ScInAlN3 (P-3m1), P-3m1 order with 17% unlike pairs | PET-OMAD-S (machine-learned potential) | heat of formation -1.01 eV atom⁻¹
gallium aluminum nitride GaAlN2 (Ima2) | DFT (PBE) | heat of formation -0.92 eV atom⁻¹
Cd2SnGeO6 (R3) | PBEsol+U | calculated minimum direct energy gap 1.137 eV
SrCu2O2 (I41/amd), -2% biaxial strain in the (110) plane | PBE+D4 | cell volume per atom 14.7 Å^3/atom
aluminum tantalate (Cmc21) | DFT (PBEsol) | cell volume per atom 11.9 Å^3/atom [observed: AlTaO4 (C2/m): volume 11.73 Å³/atom (diffraction)]
hafnium tungsten nitride HfWN2 (P-6m2) | DFT (PBE) | cell volume per atom 11.0 Å^3/atom
intermetallic Ni3Pd (P63/mmc) | DFT (PBE) | heat of formation 0.05 eV atom⁻¹
W2MoS3Se3 (Cm) | HSE06@PBE | calculated minimum direct energy gap 2.135 eV
cristobalite-type germanium dioxide (P41212) | DFT-LDA | calculated band gap E_g 3.03 eV [observed: GeO2 (amorphous): optical gap 5.6 eV (absorption edge, fused glass)]
magnesium cadmium zinc sulfide MgCd2Zn2S5 (R3m) | WC | conduction-band effective mass 0.17 mₑ
cadmium copper sulfide CdCu4S5 (R3m) | DFT (PBEsol) | theoretical density 4.807 g/cm^3 | mean nearest-neighbor separation 2.251 Å | lattice parameter a 3.685 Å | unit-cell parameter c 46.43 Å | mean distance between the copper site and the 4 closest atoms 2.238 Å
antimony telluride (R-3m) | PBE+D3(BJ) (remark: without LO-TO splitting) | highest-frequency Γ mode without LO–TO splitting 168 cm^-1 [observed: highest zone-centre phonon 165.3 cm⁻¹ (rhombohedral layered tetradymite type, single crystal, 300 K, Raman spectroscopy)]
WSeTe (P-3m1) | DFT-LDA | calculated band gap E_g 0.61 eV
TiNb2MoN4 (P3m1) | rSCAN | near-Fermi-level density of states (DOS, window half-width ≈ 0.2 eV) 0.363 states/eV per atom
titanium aluminide (P-3m1) | DFT (PBEsol) | lattice parameter a 2.922 Å | unit-cell parameter c 8.882 Å | theoretical density 3.784 g/cm^3 | mean nearest-neighbor separation 2.774 Å [observed: TiAl (P4/mmm): density 3.91 g/cm³]
potassium scandium titanium oxide KScTi2O6 (P4/mmm) | MACE-MPA-0+D3(BJ) (machine-learned potential) | compression modulus 188 GPa